Calculated properties

compound; symmetry; system; observed; functional; remark; result
Mg-Sc-Pd compound Mg2ScPd2; C2/m, No. 12; -; -; r2SCAN+SOC; -; calculated band gap 0.0 eV
TaW2C2 (tantalum tungsten carbide); C2/m, No. 12; -; -; PET-MAD-S 1.6 (machine-learned potential); -; volume 12 Å³ per atom
Nb2GaAl3; R-3m; at 3 GPa; -; MACE-MPA-0 (machine-learned potential); -; volume 16 Å³ per atom
FeRh2In; P4/mmm; -3% uniaxial strain along [100]; -; AM05; -; "density of states within about 0.2 eV of the Fermi level 0.885 states/eV per atom; mean Fermi velocity 2.326 10⁵ m/s; spin polarisation near the Fermi level -66.00 %; largest spin moment on one atom 3.174 μB"
SnPbGe2Si8; P1, No. 1; +2.4% biaxial strain in the (010) plane, other dimensions held; -; DFT (PBEsol); -; lowest optical phonon at the zone centre (negative if imaginary) 57.68 cm⁻¹
ordered InTe0.75S0.25; Pm, No. 6; -; -; DFT (PBEsol); -; volume 29 Å³ per atom
Nb-V-Cr compound Nb3V2Cr; Cmmm, No. 65; +2.4% biaxial strain in the (001) plane; -; HSE06 hybrid DFT; -; volume 16 Å³ per atom
Sr2Sc3InO8 (strontium scandium indium oxide); Cm, No. 8; +0.75% biaxial strain in the (100) plane; -; DFT (PBEsol); without LO-TO splitting; highest zone-center phonon frequency 639 cm⁻¹
ordered Sc0.5Al0.5N; I41/amd, No. 141; -3% biaxial strain in the (110) plane; -; DFT (PBEsol); -; calculated smallest direct gap 0.588 eV
Ba3SrC8; C2; +1.8% shear strain between [100] and [010]; -; PET-OMAD-S+D3(BJ) (machine-learned potential); without LO-TO splitting; highest zone-center phonon frequency 1866 cm⁻¹
CsAgMgTe2 (cesium silver magnesium telluride); I-4m2, No. 119; +3% uniaxial strain along [100], other dimensions held; -; PBEsol+D3(BJ)-ATM; -; static dielectric constant 10
calcium nitride fluoride; I41/amd, No. 141; -; -; MS0; -; volume 16 Å³ per atom
stannite-type Ag2ZnGeSe4; -; -; -; B3PW91; -; calculated smallest direct gap 1.075 eV
Mg-Mn-Sn compound MgMn4Sn; F-43m, No. 216; -; -; N12; -; formation energy 0.1 eV per atom
Ti-V-Ir compound Ti4VIr3; I4/mmm, No. 139; -; -; BLYP; -; density of states within about 0.2 eV of the Fermi level 0.464 states/eV per atom
KRhF6 (potassium rhodium fluoride); R-3, No. 148; at 15 GPa; -; DFT-LDA; -; net magnetic moment 0.2 μB per atom
Sr2Ga2Al2TeS7; Cm; +2.4% uniaxial strain along [100], other dimensions held; -; PET-OMAD-S (machine-learned potential); -; "energy relative to the unstrained cell 2.239 meV/atom; uniaxial stress, positive in tension 1.217 GPa"
Ta-Rh-Pt compound Ta3RhPt2; P4/mmm, No. 123; -; -; DFT (PBEsol); without LO-TO splitting; highest zone-center phonon frequency 210 cm⁻¹
tellurium(IV) oxide; P212121, No. 19; -; TeO2 (P41212): highest zone-centre phonon = 786 cm⁻¹ (at 85 K, by Raman scattering, on a single crystal); r2SCAN meta-GGA; without LO-TO splitting; highest zone-center phonon frequency 812 cm⁻¹
Ni-Sn compound Ni5Sn; R32, No. 155; -; -; r2SCAN meta-GGA; -; formation energy 0.0 eV per atom
ordered Mg0.25Zn0.75S; C2/m, No. 12; on the lattice of MgCd3S4; -; LC-ωPBE; without LO-TO splitting; highest zone-center phonon frequency 319 cm⁻¹
RhPtO2 (rhodium platinum oxide); R-3m, No. 166; -; -; r2SCAN meta-GGA; -; "density of states within about 0.4 eV of the Fermi level 0.142 states/eV per atom; highest zone-centre vibration of the computed cell 689.0 cm⁻¹"
TaMoN2 (tantalum molybdenum nitride); Cmc21, No. 36; -; -; DFT (PBEsol); -; elastic Debye temperature 631.4 K
BeNaAgSiSe4; I-4, No. 82; -2.4% uniaxial strain along [110]; -; MACE-MPA-0+D3(BJ) (machine-learned potential); -; volume 22 Å³ per atom
CsLiSnBr5Cl; P1, No. 1; -; -; MACE-MPA-0+D3(BJ) (machine-learned potential); -; volume 36 Å³ per atom
Zr2Co3Al; R-3m; -; -; r2SCAN+rVV10; -; volume 14 Å³ per atom
NbVC (niobium vanadium carbide); I-42d, No. 122; -; -; DFT (PBEsol); -; lowest optical phonon at the zone centre (negative if imaginary) -61.77 cm⁻¹
ordered V2In0.5Al0.5C; P-6m2, No. 187; -; -; r2SCAN+D3(BJ)-ATM; -; density of states within about 0.2 eV of the Fermi level 0.594 states/eV per atom
SnCSi3; Cm, No. 8; -; -; TM; -; density of states within about 0.4 eV of the Fermi level 0.124 states/eV per atom
HgZn5Se6; C222; -; -; r2SCAN meta-GGA; -; hole mass (harmonic mean over directions) 0.289 m_e
Pb3HgS3Te; Pmm2, No. 25; -; -; optB86b-vdW; doubtful: it includes the strain energy of another functional's geometry; formation energy -0.4 eV per atom
L21 Co2FeAl; -; -2% biaxial strain in the (001) plane; unstrained Co2FeAl (Fm-3m): saturation moment per atom = 1.35 μB (polycrystal, 4.2 K, SQUID magnetometry); rMS-RPBEl; -; net magnetic moment 1.2 μB per atom